DFT results

At the RS-DDH level, Mg2SSe (R-3m) (+1% biaxial strain in the (0001) plane) shows a calculated lowest direct bandgap of 3.875 eV.
According to evGW0@PBEsol, Rb2TeBr4 (I4/mmm) has a calculated lowest direct bandgap of 4.313 eV.
When NaBiS2 (alloy, Fm-3m) is measured, the band gap is 1.4 eV (nanostructure, optical absorption). According to SCAN+rVV10, NaBiS2 (R-3m) (at the lattice parameters of CuBiS2) has a calculated lowest direct bandgap of 2.000 eV.
At the GLLB-SC level, ordered In0.25Al0.75P (Pm) shows a calculated lowest direct bandgap of 2.876 eV.
At the DD-r2SCANH level, Ba2HFI2 (P-4m2) (+0.8% uniaxial strain parallel to [110]) shows a calculated lowest direct bandgap of 5.630 eV.
According to mTASK, LiCdTeI (R3m) (at the lattice parameters of LiMgTeI) has a calculated lowest direct bandgap of 2.894 eV.
According to HISS, Ga3AlSbP3 (Pm) has a calculated lowest direct bandgap of 1.294 eV and a mh* (harmonic average over directions) of 0.226 m₀.
At the HISS level, orthorhombic LaTaO4 shows a calculated lowest direct bandgap of 5.823 eV.
In experiments on unstrained ZnSe0.5Te0.5 (alloy, F-43m), the band gap is 2.3 eV. At the HSE03 level, Zn2SeTe (P-4m2) (+1.5% uniaxial strain along [001]) shows a calculated lowest direct bandgap of 1.724 eV.
According to SG4, Sc2PbSnO6 (R3) (+2% equibiaxial strain in (0001)) has a calculated lowest direct bandgap of 2.138 eV.
When unstrained LiO (P63/mmc) is measured, the optical gap is 3.0 eV (powder, 295 K, UV/Vis diffuse reflectance). According to DFT (PBEsol), LiO (P-6m2) (+4.5% shear deformation between [0001] and [11-20]) has a calculated lowest direct bandgap of 2.209 eV.
At the PBEsol0 level, Sn2Pb3Se2Te3 (R3m) (-2.4% uniaxial strain along [1-100], other dimensions held) shows a calculated lowest direct bandgap of 0.860 eV.
When unstrained AlP (zincblende, F-43m) is measured, the smallest direct gap is 3.63 eV (4 K, optical). According to RS-DDH, AlP (P42/mnm) (+0.5% equibiaxial strain in (100)) has a calculated lowest direct bandgap of 2.526 eV.
In the lab, CsI (Pm-3m) at ambient pressure shows a band gap of 6.2 eV. At the r2SCAN0 level, CsCl-type CsI (0.5 GPa) shows a calculated lowest direct bandgap of 6.080 eV.
According to DFT (LDA), SrCa2O3 (Immm) has a calculated lowest direct bandgap of 2.909 eV.
According to hybrid DFT (HSE06), RbLiWO4 (I-4) has a calculated lowest direct bandgap of 6.368 eV.
According to hybrid DFT (HSE06), Cs2Cd2SSe2 (C2/m) (+1% equibiaxial strain in (100)) has a calculated lowest direct bandgap of 2.297 eV, a strain energy of 0.801 meV per atom and an average in-plane stress (tensile positive) of 0.363 GPa.
According to DFT (r2SCAN), Na4AuI2Cl (P2/m) has a calculated lowest direct bandgap of 2.862 eV.
In experiments on unstrained MgTe (β, wurtzite, P63mc), the band gap is 3.49 eV (direct). At the revPBE0 level, wurtzite MgTe (+3% shear deformation between [11-20] and [1-100]) shows a calculated lowest direct bandgap of 3.993 eV.
At the optB88-vdW level, Al4NP3 (R3m) shows a calculated lowest direct bandgap of 0.553 eV.
According to PBEsol+D3, Be2SnGeP4 (I-4) (-0.5% equibiaxial strain in (001)) has a calculated lowest direct bandgap of 1.128 eV.
At the DFT (r2SCAN) level, SnGe7Si4 (P1) (-0.8% equibiaxial strain in (001)) shows a calculated lowest direct bandgap of 0.751 eV.
At the HSE03 level, Cs2KBr3 (P-3m1) shows a calculated lowest direct bandgap of 5.157 eV.
At the hybrid DFT (HSE06) level, Mg2ZnN2 (I4/mmm) (-2% uniaxial strain parallel to [100]) shows a calculated lowest direct bandgap of 1.194 eV.
According to M06-2X, Sr2MgS3 (P-3m1) has a calculated lowest direct bandgap of 6.233 eV.
At the hybrid DFT (HSE06) level, ordered AlP0.75Sb0.25 (R3m) (uniaxial ε_[0001] = +2.4%, ε⊥ = 0) shows a calculated lowest direct bandgap of 1.297 eV.
According to hybrid DFT (HSE06), Sc2TiSnO7 (Cm) has a calculated lowest direct bandgap of 6.032 eV.
According to hybrid DFT (HSE06), GeSSe (I212121) has a calculated lowest direct bandgap of 3.105 eV.
At the RS-DDH level, Sc2InN3 (Pmmm) shows a calculated lowest direct bandgap of 1.647 eV.
According to hybrid DFT (HSE06), LuCuS2 (P3m1) has a calculated lowest direct bandgap of 3.124 eV.
According to hybrid DFT (HSE06), Cd3ZnS3Te (Pm) (-0.5% biaxial strain in the (010) plane) has a calculated lowest direct bandgap of 1.750 eV, a strain energy of 0.352 meV per atom and an average in-plane stress (tensile positive) of -0.428 GPa.
When LaNbO4 (C2/c) is measured, the optical gap is 4.35 eV (from a fit that allows for excitons, at an unstated temperature, by diffuse reflectance, on a powder). At the hybrid DFT (HSE06) level, fergusonite LaNbO4 (C2/c) shows a calculated lowest direct bandgap of 5.380 eV.